Simulation summary

[HSEsol] Sc2BiO4Br in P4/mmm, (101) surface, 10.8 Å film: theoretical lowest direct band-gap energy E_dir = 3.820 eV
[HSE06@PBE] In2SeS in Cm: theoretical lowest direct band-gap energy E_dir = 2.068 eV
[HSE06@PBE] monoclinic Al4As3Sb in #8, (010) slab, 10.3 Å film: theoretical lowest direct band-gap energy E_dir = 1.602 eV
[rev-vdW-DF2] ZrSn2S6 in C2/m, sheet, 2 layers: theoretical lowest direct band-gap energy E_dir = 1.162 eV
[HSE06@PBE] AgAlO2 in Pna21: theoretical lowest direct band-gap energy E_dir = 2.584 eV
[HSE06@PBE] Al2Ga3Sb5, (11-20) film, about 9 Å thick ({110} on the underlying cubic axes), with As for the outermost Sb: theoretical lowest direct band-gap energy E_dir = 1.238 eV
[HSE06+D3(BJ)] trigonal BiBe2I in #156, (11-20) slab, 10.3 Å film (remark: doubtful: the cells may differ in a second way, such as a distortion that only some of them made, so their differences needn't come from the stated change): theoretical lowest direct band-gap energy E_dir = 2.013 eV
[HSE06 hybrid DFT] pyrite-type MgTe2: theoretical lowest direct band-gap energy E_dir = 1.869 eV
[DFT (PBEsol)] SnGeSeTe in Cm, (010) surface, 10.4 Å film: theoretical lowest direct band-gap energy E_dir = 0.562 eV
[PBE+D3(BJ)] tetragonal CuPN2 in #122, (110) slab, 7.7 Å film: theoretical lowest direct band-gap energy E_dir = 1.615 eV
[HSE06@PBE] zinc-blende InP in F-43m, (110) surface, 10.5 Å film: theoretical lowest direct band-gap energy E_dir = 1.656 eV [lab value: bulk InP (sphalerite, F-43m): band gap = 1.35 eV (at Γ)]
[DFT-LDA] monoclinic GaInSe2 in #6, sheet, 1 layer: theoretical lowest direct band-gap energy E_dir = 1.797 eV
[HSE06 hybrid DFT] rhombohedral Sc2Se2Te in #160: theoretical lowest direct band-gap energy E_dir = 1.899 eV
[rev-vdW-DF2] tetragonal SnPbO2 in #99: theoretical lowest direct band-gap energy E_dir = 1.889 eV
[DFT-LDA] cubic AlSb in #216, (110) slab, 8.7 Å film: theoretical lowest direct band-gap energy E_dir = 1.186 eV [lab value: bulk AlSb (zincblende, F-43m): smallest direct gap = 2.3 eV (0 K, at zone centre)]
[HSE06@PBE] Ga4AlP5 in Imm2, (100) surface, 7.8 Å film: theoretical lowest direct band-gap energy E_dir = 2.028 eV
[PBE+D3] Sb4Se3Te3 in C2/m, sheet, 1 layer: theoretical lowest direct band-gap energy E_dir = 0.924 eV
[HSE06@PBE] orthorhombic-I HfO2: theoretical lowest direct band-gap energy E_dir = 5.884 eV [lab value: HfO2 (monoclinic, P21/c): smallest direct gap = 5.61 eV (powder, 300 K, diffuse reflectance)]
[r2SCAN+D4] Bi2InSbTe6 in Pm: theoretical lowest direct band-gap energy E_dir = 0.729 eV
[AM05] rhombohedral GeSi3 in #160, (11-20) slab, 7.8 Å film, hydrogen-capped: theoretical lowest direct band-gap energy E_dir = 1.131 eV
[HSE06 hybrid DFT] α-cristobalite SiO2: theoretical lowest direct band-gap energy E_dir = 7.421 eV [lab value: SiO2 (P42/mnm): optical gap = 8.75 eV (single crystal, 290 K, optical absorption threshold)]
[PBE0+D3(BJ)] monoclinic GeSiO4 in #14, (010) slab, 4.4 Å film: theoretical lowest direct band-gap energy E_dir = 5.585 eV
[PBE0@PBE] orthorhombic Y2O3 in #56: theoretical lowest direct band-gap energy E_dir = 5.511 eV [lab value: Y2O3 (Ia-3): band gap = 5.6 eV (approximate)]
[HSE06 hybrid DFT] sphalerite-type CdSe, (110) slab, 8.7 Å film: theoretical lowest direct band-gap energy E_dir = 2.231 eV [lab value: bulk CdSe (zincblende, F-43m): band gap = 1.67 eV]
[HSE06 hybrid DFT] rhombohedral ScNaSTe in #160: theoretical lowest direct band-gap energy E_dir = 2.158 eV
[DFT (PBE)] rhombohedral Al2PAs in #160, (11-20) slab, 7.9 Å film: theoretical lowest direct band-gap energy E_dir = 1.503 eV
[r2SCAN meta-GGA] YSc2N3 in Immm, (001) surface, 9.8 Å film: theoretical lowest direct band-gap energy E_dir = 0.670 eV
[DFT (PBE)] Sn6Ge3PbSi2 in C2, (100) surface, 13.3 Å film (remark: doubtful: the gap is so narrow that the bands may be crossed or inverted): theoretical lowest direct band-gap energy E_dir = 0.049 eV
[DFT (PBEsol)] orthorhombic PbTlI3 in #63, (110) slab, 4.4 Å film: theoretical lowest direct band-gap energy E_dir = 1.669 eV [lab value: bulk PbTlI3 (Cmcm): band gap = 2.3 eV]
[HSE06@PBE] orthorhombic GaAl2As3 in #44, (010) slab, 6.1 Å film: theoretical lowest direct band-gap energy E_dir = 1.406 eV
[HSE06@PBE] monoclinic MoWTe4 in #12: theoretical lowest direct band-gap energy E_dir = 1.430 eV
[PBE+D3] tetragonal ZnMgO2 in #123, (110) slab, 8.5 Å film: theoretical lowest direct band-gap energy E_dir = 2.806 eV [lab value: ZnMgO2 (alloy, P63mc): band gap = 4.5 eV (film)]